DFT results

Measurements on FeCl2 (hexagonal, R-3m) find an ordered moment of 4.4 μB (for Fe, neutron diffraction). Measurements on FeCl2 (phase not stated) find a saturation magnetisation of 0.758 T (single crystal, along c, 1.3 K, field-induced saturation of a metamagnet).
Q: What does DFT-PBE give for FeCl2 (iron(II) chloride) [#20]?
A: The maximum local magnetic moment is 3.48 μ_B, the spontaneous magnetization is 0.00 T and the min(E_non-FM) − E_FM is -5 meV per magnetic atom.

Q: What does DFT-r2SCAN give for Ta3Ni2AlC [Fd-3m] (remark: the magnetic order is undecided)?
A: The maximum local magnetic moment is 0.34 μ_B, the spontaneous magnetization is 0.14 T and the absolute value of the spin polarization at E_F is 12 %.

Task: estimate the DFT-r2SCAN result for lithium titanium sulfide (LiTi2S4) [#164].
Answer: maximum local magnetic moment 0.62 μ_B, spontaneous magnetization 0.04 T, absolute value of the spin polarization at E_F 6 % and min(E_non-FM) − E_FM 0.0 meV per magnetic atom

Q: What does r²SCAN+U give for CaCrSiO5 [#15] (remark: the magnetic order is undecided)?
A: The maximum local magnetic moment is 1.74 μ_B, the spontaneous magnetization is 0.26 T and the min(E_non-FM) − E_FM is 0.3 meV per magnetic atom.

When CsFeO2 (Pbca) is measured, the ordered moment is 3.9 μB (for Fe, neutron powder diffraction).
Task: estimate the DFT-HSE06 result for cesium iron oxide (CsFeO2) [#227].
Answer: maximum local magnetic moment 3.69 μ_B, spontaneous magnetization 0.00 T and min(E_non-FM) − E_FM -378 meV per magnetic atom

Task: estimate the DFT-r2SCAN result for NaSr2OsTc2O9 [P-3].
Answer: maximum local magnetic moment 1.47 μ_B and spontaneous magnetization 0.00 T

Task: estimate the DFT-r2SCAN result for cesium iron gold oxide (Cs2Fe2AuO3) [#173] (remark: the magnetic order is undecided).
Answer: maximum local magnetic moment 3.40 μ_B, spontaneous magnetization 0.00 T and min(E_non-FM) − E_FM -361.6 meV per magnetic atom

Task: estimate the DFT-PBE result for Cs4Fe4O7Cl2 [#147].
Answer: maximum local magnetic moment 3.14 μ_B, spontaneous magnetization 0.00 T and min(E_non-FM) − E_FM -669 meV per magnetic atom